First-principles data

At the DFT (LDA) level, rock-salt CsF (Fm-3m) shows an electron effective mass m* of 0.39 m0.
According to MACE-MPA-0 (machine-learned potential), S₈Ta₄W (P3̄m1, No. 164) (remark: doubtful: it includes the strain energy of another functional's geometry) has a ΔEf of -0.86 eV/atom.
According to WC, AgBiS₂ (silver bismuth sulfide) (R3̄m, No. 166) (remark: without LO-TO splitting) has a top zone-centre optical mode of 256 1/cm.
According to DFT (LDA), LiSr2LaTi4O12 (I4/mmm) has a ΔEf of -3.50 eV/atom.
According to WC, CoLi₆MnN₄ (I222, No. 23) (ε_biax = -1.5% in the (001) plane) (remark: doubtful) has a mean density of states in a window of roughly ±0.4 eV centred on EF of 0.398 states/eV per atom, an E_strain of 4.193 meV atom⁻¹ and a mean in-plane stress (negative in compression) of -5.278 GPa.
At the DFT-r2SCAN level, zinc-blende GeSi (remark: doubtful: it includes the strain energy of another functional's geometry) shows a ΔEf of 0.02 eV/atom.
According to SevenNet-l3i5 (machine-learned potential), B₃Fe₂W (Amm2, No. 38) has an atomic volume of 8.9 Å^3/atom.
At the mBJ level, AlBN₂ (P4̄m2, No. 115) shows a computed bandgap of 4.52 eV.
At the DFT-PBE level, NiAs-type NiTe (P63/mmc) shows a mean density of states in a window of roughly ±0.2 eV centred on EF of 0.595 states/eV per atom and an average Fermi velocity of 4.914 10⁵ m/s.
According to DFT-r2SCAN, bcc iron (ε_biax = -1.5% in the (001) plane) has a mean density of states in a window of roughly ±0.2 eV centred on EF of 0.712 states/eV per atom, an average Fermi velocity of 4.424 10⁵ m/s, a spin polarization around the Fermi energy of -66.21 % and a maximum spin magnetic moment on a single atom of 2.646 Bohr magnetons. Experiment gives unstrained Fe (Im-3m) an ordered moment of 2.2 μB (for Fe, polarized neutron diffraction).
According to PET-OMat-S (machine-learned potential), O₄RuTa (Cmmm, No. 65) has an atomic volume of 11.5 Å^3/atom.
According to DFT-PBE, chalcopyrite copper aluminum disulfide ([001] axis strained uniaxially by -1%) has a cell parameter a of 5.369 angstrom, a cell length c of 10.46 angstrom, a density of 3.405 g/cm3, an average distance from each atom to its closest neighbor of 2.294 angstrom, a distance from aluminum to the closest atom in its first coordination shell of 2.282 angstrom and a largest Al–ligand distance in the first coordination shell of 2.282 angstrom. As measured, unstrained CuAlS2 (I-42d) has a = 5.323 Å. As measured, unstrained CuAlS2 (chalcopyrite, I-42d) has a density of 3.47 g/cm³.
At the PET-OMAD-S (machine-learned potential) level, HfO₈Zr₃ (P4̄m2, No. 115) (+1.6% biaxial strain parallel to (001), zero out-of-plane strain) shows an E_strain of 9.874 meV atom⁻¹ and a mean in-plane stress (negative in compression) of 8.707 GPa.
At the DFT-PBE level, BaCaMgO₈Si₂Sr (P3m1, No. 156) ([0001] axis strained uniaxially by +1.5%) shows an electron effective mass m* of 0.41 m0.
At the SevenNet-l3i5 (machine-learned potential) level, CIn₂O (R3̄m, No. 166) (remark: without LO-TO splitting) shows a top zone-centre optical mode of 385 1/cm.
According to DFT-PBEsol, a sheet of SnSe₂ (tin diselenide) has an ionization energy of 5.98 eV.
At the DFT (LDA) level, fluorite-type silica (Fm3̄m, No. 225) shows an atomic volume of 7.8 Å^3/atom. When SiO2 (P3221) is measured, the volume is 12.56 Å³/atom (298 K, diffraction).
At the DFT-PBE level, TaSi₂ (tantalum disilicide) (Fm3̄m, No. 225) (remark: doubtful: it includes the strain energy of another functional's geometry) shows an energy relative to the P6222 phase of 912.7 meV atom⁻¹.
At the MACE-MPA-0 (machine-learned potential) level, Al₂MgO₆Ti (P4/mmm, No. 123) shows an atomic volume of 9.6 Å^3/atom.
At the PET-MAD-S 1.6 (machine-learned potential) level, Ag₂BaSe₄Ti (I222, No. 23) (ε_biax = +1% in the (001) plane) shows an E_strain of 1.091 meV atom⁻¹ and a mean in-plane stress (negative in compression) of 0.645 GPa.
According to r2SCAN+rVV10, HfS₅Se₅Sn₃Ti (P3m1, No. 156) has a computed Eg^dir of 0.304 eV.
According to DFT-PBEsol, SSe₃Sn₄ (Pm3̄m, No. 221) (remark: without LO-TO splitting) has a top zone-centre optical mode of 98 1/cm.
According to SCAN, As₃Au₈Sb (Amm2, No. 38) has a mean density of states in a window of roughly ±0.4 eV centred on EF of 0.402 states/eV per atom.
At the GLLB-SC level, hexagonal boron nitride shows an electron effective mass m* of 0.67 m0.
At the DFT-PBEsol level, Na₃SbS₃ (sodium thioantimonite) (R3c, No. 161) shows a cell parameter a of 11.55 angstrom, a cell length c of 8.116 angstrom, a density of 3.049 g/cm3, an average distance from each atom to its closest neighbor of 2.617 angstrom, a distance from antimony to the closest atom in its first coordination shell of 2.462 angstrom and a largest Sb–ligand distance in the first coordination shell of 2.462 angstrom.
At the DFT-PBEsol level, Ge₂Pd₃PtV₂ (Pm, No. 6) shows a ΔEf of -0.33 eV/atom.
According to DFT-r2SCAN, FeNb₆O₁₈Pb₂ (R3, No. 146) has a net spin moment of 0.15 Bohr magnetons per atom.
At the DFT-PBE level, GeVW (I4mm, No. 107) shows a ΔEf of -0.02 eV/atom.
At the DFT-PBEsol level, La₄Ni₃O₁₀ (La4310) (I4/mmm, No. 139) (ε_biax = +0.8% in the (001) plane) shows an atomic volume of 11.7 Å^3/atom. When unstrained La4Ni3O10 (Cmce) is measured, the volume is 12.16 Å³/atom (diffraction).
According to DFT-r2SCAN, Ga3SbAs2 (Imm2) has a computed Eg^dir of 0.590 eV.
According to PET-OMAD-S (machine-learned potential), Au₄InSn (R3, No. 146) has a ΔEf of -0.09 eV/atom.
According to DFT-PBE, CO₄Si (P2₁, No. 4) (remark: doubtful: it includes the strain energy of another functional's geometry) has a ΔEf of -1.70 eV/atom.